{"formula": "Al3 Ta1 Ti2", "sg": "P2/m, #10", "xc": "r²SCAN", "volume [A^3/atom]": 16}
{"formula": "KNa4CuO2Se", "sg": "P4/mmm", "case": "-3% uniaxial strain along [001]", "xc": "MACE-MPA-0+D3(BJ) (machine-learned potential)", "volume [A^3/atom]": 20}
{"formula": "Fe2 Ni1 W1", "sg": "P4/mmm, #123", "case": "under an applied pressure of 5 GPa", "xc": "GGA-PBEsol", "volume [A^3/atom]": 11}
{"formula": "Hg1 Pb4 S1 Te4", "sg": "R-3m, #166", "xc": "PET-OMat-S (machine-learned potential)", "volume [A^3/atom]": 32}
{"formula": "CaF2-type nickel disilicide", "case": "+1.5% equibiaxial strain in (110)", "xc": "r²SCAN", "volume [A^3/atom]": 13, "measured": "unstrained NiSi2 (Fm-3m): volume 13.17 Å³/atom (diffraction)"}
{"formula": "K2Cd2SPo2", "sg": "C2/m", "xc": "HSE", "volume [A^3/atom]": 36}
{"formula": "CsKTl2O2", "sg": "Cm", "xc": "HSE", "volume [A^3/atom]": 27}
{"formula": "Cd4 Mg1 Se5", "sg": "R3m, #160", "case": "-1.2% equibiaxial strain in (0001)", "xc": "HSE", "volume [A^3/atom]": 28}
{"formula": "Br2 Cl4 Fr2 Li1 Sc1", "sg": "I4/mmm, #139", "xc": "r²SCAN", "volume [A^3/atom]": 30}
{"formula": "Au1 Cu3", "sg": "R-3m, #166", "xc": "EAM (force field)", "volume [A^3/atom]": 13, "measured": "Au1 Cu3 (Pm-3m): volume 13.08 Å³/atom (diffraction)"}
{"formula": "Al2 Bi1 La1 O6", "sg": "R3, #146", "case": "+1% equibiaxial strain in (0001)", "xc": "r²SCAN", "volume [A^3/atom]": 11}
{"formula": "Au2 Cs3 P2 Rb1", "sg": "Pm, #6", "xc": "PET-MAD-S 1.6 (machine-learned potential)", "volume [A^3/atom]": 34}
{"formula": "Sc3Co2Zn", "sg": "P4/mmm", "xc": "GGA-PBEsol", "volume [A^3/atom]": 16}
{"formula": "K2Li2ThO4", "sg": "C2/m", "xc": "r²SCAN", "volume [A^3/atom]": 16}
{"formula": "LiAuH2", "sg": "R-3m", "case": "-1.5% uniaxial strain along [0001]", "xc": "optB88-vdW", "volume [A^3/atom]": 11}
{"formula": "Ba1 Cu1 Sn1", "sg": "P6_3/mmc, #194", "xc": "GGA-PBEsol", "volume [A^3/atom]": 29}
{"formula": "Ag4 Sb2 Sr1", "sg": "R-3m, #166", "case": "+3% [11-20] uniaxial strain", "xc": "rVV10", "volume [A^3/atom]": 24, "measured": "unstrained Ag4 Sb2 Sr1 (R-3m): volume 23.19 Å³/atom (295 K, diffraction)"}
{"formula": "strontium monogermanide", "sg": "P2_1/m, #11", "xc": "MACE-MPA-0 (machine-learned potential)", "volume [A^3/atom]": 29, "measured": "SrGe (Cmcm): volume 28.46 Å³/atom (diffraction)"}
{"formula": "Al1 In2 Ir3", "sg": "P4/mmm, #123", "xc": "PET-OMat-S (machine-learned potential)", "volume [A^3/atom]": 16}
{"formula": "Ag2 Au1 Ti1", "sg": "I4/mmm, #139", "xc": "HISS", "remark": "doubtful: it relaxed to a cell whose proportions differ from the given one's by over 8%", "volume [A^3/atom]": 18}
{"formula": "CrB-type NbB", "sg": "Cmcm", "case": "-1.6% biaxial strain in the (001) plane", "xc": "r²SCAN", "volume [A^3/atom]": 11, "measured": "unstrained NbB (Cmcm): volume 11.39 Å³/atom (diffraction)"}
{"formula": "beryllium selenide", "sg": "P4_2/mnm, #136", "case": "-2% [001] uniaxial strain", "xc": "SCAN", "volume [A^3/atom]": 18}
{"formula": "Ge1 Mg1 V1", "sg": "P4/nmm, #129", "case": "under an applied pressure of 6 GPa", "xc": "DFT-LDA", "volume [A^3/atom]": 15}
{"formula": "Ga2AlInAs3Sb", "sg": "Cm", "case": "-1% biaxial strain in the (100) plane", "xc": "PET-OMat-S (machine-learned potential)", "volume [A^3/atom]": 26}
{"formula": "Pb2SiC3", "sg": "P3m1", "xc": "MS-PBEl", "volume [A^3/atom]": 16}
{"formula": "Be1 Mg2 S1 Te2", "sg": "Imm2, #44", "xc": "r²SCAN", "volume [A^3/atom]": 26}
{"formula": "Cu2 Rh1 Sc1", "sg": "P4/mmm, #123", "xc": "r²SCAN", "volume [A^3/atom]": 14}
{"formula": "Pb2 Se4 Sn1 Zn1", "sg": "Pm, #6", "xc": "GGA-PBEsol", "volume [A^3/atom]": 30}
{"formula": "Al1 As4 Ga2 In1", "sg": "Amm2, #38", "xc": "GGA-PBEsol", "volume [A^3/atom]": 24}
{"formula": "γ-iron disilicide", "case": "+2.4% equibiaxial strain in (001)", "xc": "MS2", "volume [A^3/atom]": 13, "measured": "unstrained FeSi2 (P4/mmm): volume 12.88 Å³/atom (diffraction)"}
{"formula": "B4 Co5 Ir1 Sc2", "sg": "Cmmm, #65", "xc": "HSE", "volume [A^3/atom]": 10}
{"formula": "Ag1 Ga1 Hg2 S4", "sg": "I-42m, #121", "xc": "DFT-LDA", "volume [A^3/atom]": 23}